DFT results

PBE predicts that 4H-silicon carbide (+1.5% (0001) biaxial strain) (remark: without LO-TO splitting) has a highest Γ-point phonon frequency of 881 cm-1. When unstrained SiC (3-layer polytype, F-43m) is measured, the highest zone-centre phonon is 795 cm⁻¹ (Raman). r2SCAN gives ordered Sc<sub>0.25</sub>Al<sub>0.75</sub>N (space group No. 221) (at 4 GPa) (remark: without LO-TO splitting) a highest Γ-point phonon frequency of 740 cm-1. PET-MAD-S 1.6 (machine-learned potential) gives ordered PdAl<sub>0.75</sub>Ga<sub>0.25</sub> (space group No. 146) (remark: without LO-TO splitting) a highest Γ-point phonon frequency of 320 cm-1. SevenNet-0 (machine-learned potential) predicts that GdScO3 (space group P3m1) (remark: without LO-TO splitting) has a highest Γ-point phonon frequency of 559 cm-1. As measured, GdScO3 (Pnma) has a highest zone-centre phonon of 669 cm⁻¹ (single crystal, polarized Raman scattering at room temperature). revPBE+D3(BJ) gives a two-dimensional crystal of indium monosulfide (remark: without LO-TO splitting) a highest Γ-point phonon frequency of 293 cm-1. PBEsol predicts that 4H-cadmium telluride (remark: without LO-TO splitting) has a highest Γ-point phonon frequency of 158 cm-1. In the lab, CdTe (F-43m) shows a highest zone-centre phonon of 141 cm⁻¹ (Raman scattering). PBE+D3(BJ) gives B<sub>4</sub>N<sub>3</sub>P (space group No. 187) (remark: without LO-TO splitting) a highest Γ-point phonon frequency of 1659 cm-1. PET-OMAD-S (machine-learned potential) gives SrHgBi (space group No. 194) (remark: without LO-TO splitting) a highest Γ-point phonon frequency of 109 cm-1.